In experiments on CoTi (Pm-3m), the formation enthalpy is -82.6 kJ/mol (298 K, direct synthesis calorimetry). r2SCAN gives CoTi [No. 221] (remark: run without spin, though r2SCAN and PBEsol would make the crystal ferromagnetic) an E<sub>f</sub> of -0.28 eV per atom.